Computed values

According to DFT-HSE06, ordered Be2Zr0.5Ti0.5 (Immm, orthorhombic) (biaxial ε∥ = +0.5%, (001) plane) has a DOS near EF (about ±0.2 eV) of 0.379 states/eV per atom, an E(ε) − E(0) of 0.605 meV per atom and a mean in-plane normal stress in the tension-positive convention of 1.512 GPa. According to DFT-HSE06, CdGa4P4Se (R3m) has a calculated min. direct gap of 2.085 eV. According to HSE12s, MgGaAl (I4mm, tetragonal) has a bulk modulus K of 57 GPa. At the DFT-PBEsol level, La2ZrTaGe2 (Immm, orthorhombic) (remark: without LO-TO splitting) shows a highest Γ-point phonon frequency of 208 cm^-1. According to r²SCAN+D3(BJ), N2S3O (Cc, monoclinic) (P = 2 GPa) has a V/N of 16.3 A^3/atom. According to HSE12s, RuRhGaGe (F-43m, cubic) has a calculated energy band gap of 0.00 eV. At the rVV10 level, ordered NbS1.75Se0.25 (Cm, monoclinic) (remark: without LO-TO splitting) shows a highest Γ-point phonon frequency of 370 cm^-1. At the rSCAN level, CaCuRuSi2 (I-4m2, tetragonal) (remark: doubtful: it includes the strain energy of another functional's geometry) shows an enthalpy of formation of -0.53 eV atom⁻¹. At the DFT-PBEsol level, alpha-Ti (P63/mmc) (+1% biaxial strain in the (10-10) plane) shows a λ of 0.614 and an electron mean free path λ (300 K) of 2.578 nm. As measured, unstrained Ti (P63/mmc) has an electron–phonon coupling constant of 0.38 (by McMillan's formula, from Tc and Debye temperature, mu* = 0.13). At the OFR2 level, NbNi3 (P63/mmc, hexagonal) (remark: doubtful: it includes the strain energy of another functional's geometry) shows an enthalpy of formation of -0.30 eV atom⁻¹. Measurements on NbNi3 (Pmmn) find a formation enthalpy of -130 kJ/mol (give or take 0.049, by calorimetry). At the DFT-HSE06 level, NbRuRhPt (Pmmm, orthorhombic) (in the MoRuRhPt lattice) shows a calculated energy band gap of 0.00 eV. At the SevenNet-l3i5 (machine-learned potential) level, MgCdCa2O4 (R3m, rhombohedral) shows a shear modulus (VRH average) of 22.16 GPa, a VRH Young's modulus of 60.99 GPa, a second-order elastic constant C11 of 119.4 GPa, a second-order elastic constant C12 of 61.62 GPa, a second-order elastic constant C13 of 57.18 GPa and a second-order elastic constant C33 of 147.7 GPa. According to PET-OMat-S+D3(BJ) (machine-learned potential), SbS2 (C2) has a lowest zone-centre optic mode frequency (negative when imaginary) of 30.51 cm^-1. According to PET-OMat-S (machine-learned potential), Na3AgLi2Sb2 (P3m1) (remark: doubtful: the cell and its end members may not have kept one structure) has a mixing energy relative to Na2LiSb and Ag2LiSb in the P63/mmc structure of 5.460 meV per atom. At the MACE-MPA-0 (machine-learned potential) level, Rb2BaSn2Te4 (C2/m, monoclinic) shows an enthalpy of formation of -0.92 eV atom⁻¹. At the DFT (LDA) level, hcp metallic silver (shear strain of +2.25% between the [0001] and [11-20] directions) shows a DOS near EF (about ±0.2 eV) of 0.276 states/eV per atom, a ⟨vF⟩ of 13.30 10⁵ m/s, an E(ε) − E(0) of 0.158 meV per atom and a shear stress τ of 0.446 GPa. According to DFT-PBEsol, ordered NaBr0.75Cl0.25 (Amm2, orthorhombic) has a hole conductivity effective mass (directional harmonic mean) of 2.110 m₀ and a maximum zone-centre vibrational frequency of the computational cell of 196.2 cm^-1. According to SevenNet-0 (machine-learned potential), Hf3VO8 (Immm, orthorhombic) has a V/N of 12.2 A^3/atom. At the DFT-PBEsol level, β-erbium dihydride (+2% equibiaxial strain in (110), other strain components zero) shows a net spin moment of 0.81 Bohr magnetons per atom. At the SOGGA level, Sr2AuSb (Fm-3m, cubic) shows a V/N of 29.0 A^3/atom. At the DFT-r2SCAN level, CsNaPdH2 (I4mm, tetragonal) (biaxial ε∥ = +0.75%, (001) plane) shows a lowest zone-centre optic mode frequency (negative when imaginary) of -28.96 cm^-1. According to r²SCAN+rVV10, ordered HfS0.5Se1.5 (P-1, triclinic) has a V/N of 25.2 A^3/atom. According to N12-SX, Pb2Hg2Se3Te (P3m1, trigonal) has a conduction-band effective mass of 0.15 m₀. At the DFT-PBEsol level, TlPF6 (R-3m) (+1.6% biaxial strain in the (0001) plane) shows a calculated min. direct gap of 6.167 eV.